First-principles data

Li3Sn4Se8 (0 0 1) (C2/m) | r2SCAN+rVV10 | surface energy σ 0.39 J m-2
Sr5Cr2N7 (P-1) | r2SCAN meta-GGA (remark: without LO-TO splitting) | highest Γ-point phonon frequency 877 cm-1
SnS (Pnma), temperature: 300, carriers: holes, doping: 19 | r2SCAN's bands with HSE06+D3's correction to the gap (with spin-orbit coupling) | bandgap calculated with spin–orbit coupling (SOC) 0.90 eV [measured: band gap 1.01 eV (powder, diffuse reflectance spectroscopy)]
Ho2MgGe2 (P4/mbm) | r2SCAN meta-GGA | formation energy from the elements -0.88 eV atom⁻¹
In5As3S3 (Pmm2) | r2SCAN meta-GGA | G-modulus 16 GPa | Young's modulus E 41 GPa
MgZr5Ru6 (1 0 0) (Immm) | r2SCAN meta-GGA | E_vac − EF 4.16 eV
ordered BeGe0.5Si0.5P2 (I-4) | PBEsol-1/2 | bandgap calculated with the PBEsol-1/2 method 1.67 eV
Ba2BiNbO6 (R-3) | r2SCAN+rVV10 (remark: with spin-orbit coupling) | formation energy with respect to competing phases 32 meV per atom
TiNb2C3 (C2/m), gap: HSE06 | r2SCAN+rVV10, with independent particles | film thickness required to reach an optical density of 3 at 193 nm 42 nm | film refractive index at 193 nm 2.10 | k (film, λ = 193 nm) 2.48
B2 PdIn | DFT (PBEsol) | smallest principal value of the phonon-limited resistivity tensor at 300 K 11.84 micro-ohm cm | ρ_max/ρ_min over crystal directions 1.00 | Ziman resistivity ρe-ph at T = 77 K 2.63 micro-ohm cm | phonon-limited (1/ρ)(dρ/dT) at T = 300 K 0.341 % per K | τ_Drude(300 K) 6.8 fs | PBEsol plasma energy 7.80 eV
LaSc2O4 (Cmcm) | r2SCAN meta-GGA | defect-free London length λL 80 nm | intrinsic coherence length ξ0 (r²SCAN, SOC-corrected where applicable) 3967 nm | r2SCAN λ⟨ω²⟩ with spin-orbit correction where applied 483 meV² | r2SCAN logarithmically averaged phonon energy ħω_log, with the spin-orbit coupling correction if any 29.7 meV
Zr2PdSb3 (P-4m2) | rev-vdW-DF2 | total magnetic moment per atom 0.00 μB per atom